When SnSi5 in P3m1 is calculated with GGA-PBEsol, the volume is 23 Å³ per atom.
When WHf2SiO8 in P3m1 is calculated with rev-vdW-DF2, the volume is 26 Å³ per atom.
We ran r²SCAN on AuAgSn3 in C2 and found that its volume is 24 Å³ per atom.
When ε-TaN in P-62m is calculated with GGA-PBE, the volume is 12 Å³ per atom. Experiment gives it a volume of 11.34 Å³/atom (diffraction).
When CoAg in Pm-3m is calculated with GGA-PBEsol, the volume is 14 Å³ per atom.
We ran r²SCAN+D3(BJ) on α-SnO in P4/nmm ((001) in-plane biaxial strain of -1%) and found that its volume is 17 Å³ per atom. Measurements on unstrained SnO (P4/nmm) find a volume of 17.46 Å³/atom (diffraction).
When MnTe in Fm-3m (+1% biaxial strain in the (111) plane) is calculated with GGA-PBEsol (remark: not the ground state), the volume is 22 Å³ per atom. Experimentally, unstrained MnTe (P63/mmc) has a volume of 24.89 Å³/atom (diffraction).
We ran GGA-PBE on TaNbO5 in Cmcm and found that its volume is 19 Å³ per atom.
We ran GGA-PBE on Sc4GaN5 in C2/m ((100) in-plane biaxial strain of +2%) and found that its volume is 12 Å³ per atom.
When ScGaN2 in P4/mmm (+0.8% [110] uniaxial strain) is calculated with GGA-PBEsol, the volume is 11 Å³ per atom.
We ran GGA-PBE on Y3Rh2Ni2Ge4 in Immm and found that its volume is 18 Å³ per atom.
We ran GGA-PBEsol on GaScO3 in R-3 and found that its volume is 11 Å³ per atom.
When Cr6CdGe in Pm-3 ((001) in-plane biaxial strain of +0.8%) is calculated with MACE-MPA-0 (machine-learned potential), the volume is 13 Å³ per atom.
When Au3In2Sn in C2/m is calculated with PET-OMat-S (machine-learned potential), the volume is 23 Å³ per atom.
When elpasolite Cs2LiLaCl6 in Fm-3m is calculated with GGA-PBE, the volume is 32 Å³ per atom.
When VMo2GeSi5 in Cm is calculated with GGA-PBEsol, the volume is 13 Å³ per atom.